C34H24S2 (C2/c): theory against experiment

Volume
- calculated, r2SCAN+D3(BJ): 9.719 Å³/atom
- calculated, r2SCAN+D4: 9.819 Å³/atom
- calculated, SCAN+rVV10: 9.56 Å³/atom
- calculated, HSE06+D3(BJ): 9.795 Å³/atom
- calculated, DFT (LDA): 9.154 Å³/atom
- calculated, rVV10: 9.785 Å³/atom
- lab: 10.10 Å³/atom (93 K, diffraction)